WSn2 (space group I4/mcm) / DFT (r2SCAN) / ab-plane electron-phonon resistivity at room temperature 19.18 μΩ cm / c-axis ρ_e-ph at room temperature 25.71 μΩ cm / electron-phonon coupling strength λ 0.179 / conduction-electron mean free path at room temperature 12.14 nm
tetragonal Ni₃Sn (space group I4/mmm, no. 139) / DFT (PBEsol) / ab-plane electron-phonon resistivity at room temperature 9.542 μΩ cm / c-axis ρ_e-ph at room temperature 4.777 μΩ cm / electron-phonon coupling strength λ 0.141 / conduction-electron mean free path at room temperature 13.59 nm; vs expt.: Ni3Sn (P63/mmc): resistivity = 6.5 μΩ cm (single crystal, 300 K, resistivity with current along c)